| Compound | Space group | Case | Method | Remark | Result | measured |
|---|---|---|---|---|---|---|
| ordered LiI0.5Cl0.5 | P4/mmm | - | DFT-PBE | - | crystal density 3.225 g/cm^3; mean distance to the closest neighbouring atom 2.795 Å; average bond length from Cl to its 6 closest atoms 2.831 Å; average bond length from I to its 6 closest atoms 2.831 Å | - |
| ordered CuIn0.5Al0.5O2 | P-6m2 | point defect N(O) (site 4 of 4), 4.17% N | DFT-PBEsol | - | cell parameter a 3.075 Å; unit cell dimension c 23.06 Å; mean dopant–neighbour distance over the 4 closest atoms 1.923 Å; relative change in volume per atom 0.322 % | - |
| GeSi3O8 | C2 | N substituting for O (site 2 of 4), 6.25% N | DFT-PBE | - | cell parameter a 7.245 Å; b-axis lattice constant 7.265 Å; unit cell dimension c 7.073 Å; mean dopant–neighbour distance over the 2 closest atoms 1.781 Å; relative change in volume per atom 0.935 % | - |
| ordered Sn0.25Ge0.75S1.5Se0.5 | P1 | - | DFT-PBEsol | - | calculated energy band gap 1.80 eV | - |
| LaRu2Si2 (lanthanum ruthenium silicide) | I4/mmm | neutral point defect Vac(Ru), 25-atom cell | DFT-r2SCAN | - | near-Fermi-level density of states (DOS, window half-width ≈ 0.4 eV) 0.517 states/eV per atom | - |
| intermetallic CoAg | P-6m2 | (11-20) surface, 8.0 Å film | DFT-r2SCAN | - | magnetic moment 0.92 μB per atom | - |
| Cu12Sn2SiGe | Fmm2 | - | DFT-PBE | - | average bond length from Si to its 12 closest atoms 2.621 Å | - |
| ordered Cd0.25Zn0.75S0.5Se0.5 | P3m1 | neutral point defect Vac(Se) (next to 3 Cd and 1 Zn), 32-atom cell | DFT-PBEsol | - | average outward breathing displacement of the defect's nearest neighbours -0.266 Å; maximum displacement of a host atom from its unrelaxed position 0.556 Å | - |
| alpha-molybdenum digermanide | - | - | PET-MAD-S 1.6 (machine-learned potential) | - | atomic volume 15.6 A^3/atom | volume = 15.65 Å³/atom (diffraction) |
| TiNbSi4 (titanium niobium silicide) | F222 | (110) surface, 6.2 Å film | DFT-PBE | - | work function 4.31 eV | - |
| tetragonal FeTe | P4/nmm | sheet, 1 layer | PBE+D3(BJ) | doubtful | near-Fermi-level density of states (DOS, window half-width ≈ 0.2 eV) 0.512 states/eV per atom; spin polarization P close to the Fermi level 6.15 % | - |
| TaNb3Ru4 | Cmmm | (010) surface, 6.0 Å film | DFT-PBE | - | near-Fermi-level density of states (DOS, window half-width ≈ 0.2 eV) 1.179 states/eV per atom | - |